LDA gives neutral O in an interstitial position (O$_{i}$) in molybdenum mononitride (No. 159) (48-atom supercell) a mean density of states in a window of roughly ±0.4 eV centred on E$_{F}$ of 0.386 states/eV per atom. AM05 predicts that Sn substituting for Mn in β-MnO2 (P42/mnm) (1 in 8) has a mean density of states in a window of roughly ±0.4 eV centred on E$_{F}$ of 0.240 states/eV per atom, a spin polarisation near the Fermi level of 6.14 %, a net spin magnetic moment per cell of 2.862 μ_B and a highest spin magnetic moment among all atomic sites of 2.522 μ_B. LDA gives Cl substituting for N (Cl$_{N}$) in C1 Hf2 N1 (No. 123) (site fraction 1/8) a mean density of states in a window of roughly ±0.4 eV centred on E$_{F}$ of 0.237 states/eV per atom. PBE+D3(BJ) gives ordered Ta$_{0.5}$Nb$_{0.5}$WS$_{4}$ (No. 44) a mean density of states in a window of roughly ±0.4 eV centred on E$_{F}$ of 0.344 states/eV per atom. PBEsol gives Ta substituting for Hf in HfTi4N5 (R-3m) (1 in 4) a mean density of states in a window of roughly ±0.4 eV centred on E$_{F}$ of 0.401 states/eV per atom. PBEsol gives C1 N2 Ti2 Zr1 (No. 139) a mean density of states in a window of roughly ±0.4 eV centred on E$_{F}$ of 0.372 states/eV per atom. PBE predicts that ordered Sn$_{0.1}$Si$_{0.4}$Ge$_{0.5}$ (No. 8) has a mean density of states in a window of roughly ±0.4 eV centred on E$_{F}$ of 0.061 states/eV per atom. r2SCAN predicts that ordered PdNiSi$_{0.5}$Ge$_{1.5}$ (No. 6) (+3% biaxial strain in the (001) plane, indexed on the ordered cell) has a mean density of states in a window of roughly ±0.4 eV centred on E$_{F}$ of 0.275 states/eV per atom. PBEsol predicts that Al substituting for Co (next to 4 Co, 4 Fe and 4 Ni) in Fe2Co3Ni3 (P-4m2) (16.7% Al) has a mean density of states in a window of roughly ±0.4 eV centred on E$_{F}$ of 0.926 states/eV per atom, a spin polarisation near the Fermi level of -45.65 %, a net spin magnetic moment per cell of 21.02 μ_B and a highest spin magnetic moment among all atomic sites of 2.695 μ_B. Experimentally, CoFe0.5Al0.5 (Pm-3m) has an ordered moment of 2.68 μB (film, 10 nm, for Fe, 300 K, XMCD sum rules). PBEsol predicts that L21 Co$_{2}$FeAl has a mean density of states in a window of roughly ±0.4 eV centred on E$_{F}$ of 0.448 states/eV per atom and a highest spin magnetic moment among all atomic sites of 2.694 μ_B. r2SCAN+rVV10 predicts that Zn substituting for Al (Zn$_{Al}$) in ordered MgAl$_{0.5}$In$_{0.5}$ (No. 10) (site fraction 1/8) has a mean density of states in a window of roughly ±0.4 eV centred on E$_{F}$ of 0.369 states/eV per atom. r2SCAN predicts that Hf substituting for Zr (next to 5 C and 1 N) in Zr2CN (P4/mmm) (16.7% Hf) has a mean density of states in a window of roughly ±0.4 eV centred on E$_{F}$ of 0.239 states/eV per atom. revPBE gives TiNbCN (I-4m2) a mean density of states in a window of roughly ±0.4 eV centred on E$_{F}$ of 0.347 states/eV per atom. r2SCAN predicts that Co2 Ni3 Pt1 Si6 (No. 6) has a mean density of states in a window of roughly ±0.4 eV centred on E$_{F}$ of 0.258 states/eV per atom. r2SCAN+SOC predicts that a neutral Nb-site vacancy (V$_{Nb}$) in C3 Nb1 Ta2 (No. 164) (24-atom supercell) has a mean density of states in a window of roughly ±0.4 eV centred on E$_{F}$ of 0.265 states/eV per atom. r2SCAN predicts that neutral antisite Si on the Co sublattice (Si$_{Co}$) in Co3 Ni1 Si8 (No. 221) (24-atom supercell) has a mean density of states in a window of roughly ±0.4 eV centred on E$_{F}$ of 0.219 states/eV per atom. PBEsol predicts that ScAuGe (P63mc) (remark: doubtful: the average over energy may be far from the value at the Fermi level itself, and can even change the other way) has a mean density of states in a window of roughly ±0.4 eV centred on E$_{F}$ of 0.348 states/eV per atom. SCAN gives Ni1 Pt1 Si2 (No. 99) a mean density of states in a window of roughly ±0.4 eV centred on E$_{F}$ of 0.268 states/eV per atom. PBEsol predicts that a neutral Ru-site vacancy (V$_{Ru}$) in Co1 Ru1 Sb2 Si2 (No. 160) (24-atom supercell) has a mean density of states in a window of roughly ±0.4 eV centred on E$_{F}$ of 0.449 states/eV per atom. GFN1-xTB (tight binding) gives NbPtSSe3 (P3m1) a mean density of states in a window of roughly ±0.4 eV centred on E$_{F}$ of 1.000 states/eV per atom. r2SCAN+rVV10 predicts that Nb1 Si4 Ti1 (No. 11) has a mean density of states in a window of roughly ±0.4 eV centred on E$_{F}$ of 0.362 states/eV per atom. PBE predicts that Al1 Zn1 (No. 166) (remark: doubtful: the k-mesh, or the interpolation on it, may be too coarse) has a mean density of states in a window of roughly ±0.4 eV centred on E$_{F}$ of 0.321 states/eV per atom. r2SCAN predicts that Ba1 O3 Ta1 (No. 221) has a mean density of states in a window of roughly ±0.4 eV centred on E$_{F}$ of 0.239 states/eV per atom. r2SCAN gives neutral antisite Zr on the W sublattice (Zr$_{W}$) in S3 Se1 W1 Zr1 (No. 156) (24-atom supercell) (remark: doubtful: the average over energy may be far from the value at the Fermi level itself, and can even change the other way) a mean density of states in a window of roughly ±0.4 eV centred on E$_{F}$ of 0.427 states/eV per atom. AM05 predicts that Sb substituting for Ta (site 3 of 3) in TaMoCN (P3m1) (11.1% Sb) has a mean density of states in a window of roughly ±0.4 eV centred on E$_{F}$ of 0.352 states/eV per atom. PBEsol predicts that Co3 Mn2 Ni3 (No. 115) has a mean density of states in a window of roughly ±0.4 eV centred on E$_{F}$ of 1.415 states/eV per atom, a spin polarisation near the Fermi level of 8.68 % and a highest spin magnetic moment among all atomic sites of 2.798 μ_B. r2SCAN gives In substituting for Pd in Co3Pd (Pmm2) (1 in 8) a mean density of states in a window of roughly ±0.4 eV centred on E$_{F}$ of 0.742 states/eV per atom, a spin polarisation near the Fermi level of -65.07 %, a net spin magnetic moment per cell of 45.49 μ_B and a highest spin magnetic moment among all atomic sites of 2.006 μ_B. PBE predicts that a neutral Ti-site vacancy (V$_{Ti}$) in N4 Sc1 Ti3 (No. 221) (32-atom supercell) has a mean density of states in a window of roughly ±0.4 eV centred on E$_{F}$ of 0.322 states/eV per atom. PBE predicts that Y substituting for Hf (Y$_{Hf}$) in C15 HfV$_{2}$ (No. 227) (site fraction 1/8) has a mean density of states in a window of roughly ±0.4 eV centred on E$_{F}$ of 1.705 states/eV per atom. TPSS predicts that hexagonal PtSn has a mean density of states in a window of roughly ±0.4 eV centred on E$_{F}$ of 0.380 states/eV per atom. PBEsol gives a neutral Co-on-Mo antisite in TaMoCo4 (F-43m) (24-atom cell) a mean density of states in a window of roughly ±0.4 eV centred on E$_{F}$ of 1.535 states/eV per atom, a spin polarisation near the Fermi level of -18.05 % and a highest spin magnetic moment among all atomic sites of 1.352 μ_B. AM05 gives neutral antisite In on the Y sublattice (In$_{Y}$) in AuCu3-type YIn$_{3}$ (32-atom supercell) (remark: doubtful) a mean density of states in a window of roughly ±0.4 eV centred on E$_{F}$ of 0.416 states/eV per atom.